Stillinger-Weber (force field) gives Cd3S2Se (P3m1) (-3% biaxial strain in the (0001) plane) a lowest optical phonon at the zone centre (negative if imaginary) of 70.55 cm⁻¹.
DFT-PBEsol gives CrTa2CN2 (P-6m2) (using the Ta2WCN2 cell parameters) (remark: doubtful) a mean distance to the nearest neighbour of 2.185 Å and a mean distance from the Cr site to its 6 nearest neighbours of 2.122 Å.
DFT-PBEsol gives Co3Pd (R-3m) (-2% biaxial strain in the (0001) plane) a density of states within about 0.2 eV of the Fermi level of 1.078 states/eV per atom, a mean Fermi velocity of 3.145 10⁵ m/s, a spin polarisation near the Fermi level of -69.38 %, a largest spin moment on one atom of 1.718 μB, an energy relative to the unstrained cell of 14.98 meV/atom and a mean in-plane stress, positive in tension of -10.85 GPa.
DFT-PBEsol predicts that Ga2Zn4O7 (P63/mmc) has a calculated smallest direct gap of 0.965 eV.
DFT (LDA) gives Ba2AgAuBi2 (P-6m2) (-3% uniaxial strain along [0001]) a lattice constant a of 4.877 Å, a lattice constant c of 8.755 Å, a density of 9.185 g/cm³, a mean distance to the nearest neighbour of 3.063 Å, a shortest distance from Ag to its first shell of neighbours of 2.816 Å and a longest distance from Ag to its first shell of neighbours of 2.816 Å.
DFT-PBEsol predicts that Hf2SrBaO6 (P4/mmm) (-1% isotropic strain within the (100) plane) has a volume of 13.8 Å³ per atom.
DFT (LDA) predicts that a 2D sheet of nickel bromide has an electron affinity of 5.38 eV.
SevenNet-0 (machine-learned potential) gives Ag4TeO5 (P-1) a volume of 14.9 Å³ per atom.
SevenNet-l3i5 (machine-learned potential) gives Cu2CoPt (R3m) a volume of 12.7 Å³ per atom.
GLLB-SC gives a 2D sheet of BiSb3Se6 a mean electron effective mass of 0.14 electron masses.
GFN1-xTB (tight binding) gives ordered Ge0.5Si0.5C (P-4m2) (-2.25% isotropic strain within the (001) plane) a mean electron effective mass of 0.38 electron masses.
SevenNet-0 (machine-learned potential) predicts that Mg5Cd2O7 (C2/m) has a formation energy of -2.18 eV per atom.
MACE-MPA-0 (machine-learned potential) predicts that InB2N2P (P3m1) has a volume of 10.9 Å³ per atom.
DFT-PBEsol gives Sb2WO6 (Aea2) a volume of 13.5 Å³ per atom. In experiments on Sb2WO6 (P-1), the volume is 14.04 Å³/atom (295 K, diffraction).
DFT-PBEsol predicts that NbTaLiNaO6 (R3) has a mean electron effective mass of 1.04 electron masses.
DFT-PBEsol predicts that sodium chloride (P63mc) (using the AgCl cell parameters) has a calculated smallest direct gap of 5.139 eV. Measurements on unstrained NaCl (rock-salt, Fm-3m) find a band gap of 8.5 eV (approximate).
PBE+D3(BJ) predicts that ReMoSSe3 (P3m1) has a net magnetic moment of 0.03 μB per atom.
SevenNet-0 (machine-learned potential) gives Nb2CGe (R-3m) (remark: without LO-TO splitting) a highest zone-center phonon frequency of 525 cm⁻¹.
DFT (LDA) predicts that GaInAsSb (C2/m) (at 6 GPa) has a density of states within about 0.2 eV of the Fermi level of 0.362 states/eV per atom.
HSE06@PBE gives SnWO5 (Pmm2) a calculated smallest direct gap of 3.394 eV.
DFT-PBEsol predicts that Mg4CI4 (I4/mmm) has a density of 4.785 g/cm³, a mean distance to the nearest neighbour of 2.701 Å, a lattice constant a of 5.076 Å, a lattice constant c of 16.61 Å and a mean distance from the Mg site to its first shell of neighbours of 2.439 Å.
DFT-PBE predicts that Sn2NiCu3Ag2 (Pm) (-1.5% isotropic strain within the (100) plane) (remark: doubtful) has an energy relative to the unstrained cell of 2.648 meV/atom.
DFT-PBE gives RbH8AlN4 (P4/n) (remark: doubtful) a hole mass (harmonic mean over directions) of 5.715 m_e.
MACE-MPA-0 (machine-learned potential) gives AlInYN3 (P3m1) (-2% isotropic strain within the (0001) plane) a volume of 11.8 Å³ per atom.
DFT-PBEsol gives NiCoTiSi2 (I-4m2) a density of states within about 0.2 eV of the Fermi level of 0.766 states/eV per atom.
PET-MAD-S 1.6 (machine-learned potential) predicts that Co6NbW (P4/mmm) (+1.2% isotropic strain within the (001) plane) has a volume of 11.7 Å³ per atom.
DFT-PBE predicts that MnPd3SiGe (Pnma) has a largest spin moment on one atom of 3.490 μB.
PET-MAD-S 1.6 (machine-learned potential) gives NaSr2CBr (P4mm) (+1.5% uniaxial strain along [100]) a volume of 29.9 Å³ per atom.
DFT-PBEsol predicts that La2TiGaO6 (P4/mmm) (at 5 GPa) has a lattice constant a of 3.856 Å, a lattice constant c of 7.728 Å, a density of 7.101 g/cm³ and a mean distance to the nearest neighbour of 2.079 Å.
MACE-MPA-0 (machine-learned potential) gives Al2GaScO6 (R3) (remark: without LO-TO splitting) a highest zone-center phonon frequency of 674 cm⁻¹.
PET-OMat-S (machine-learned potential) gives Cu2Li (I4/mmm) a volume of 12.1 Å³ per atom.
DFT-PBEsol gives silica (Ama2) (-1% isotropic strain within the (100) plane) an energy relative to the unstrained cell of 0.906 meV/atom and a mean in-plane stress, positive in tension of -0.578 GPa.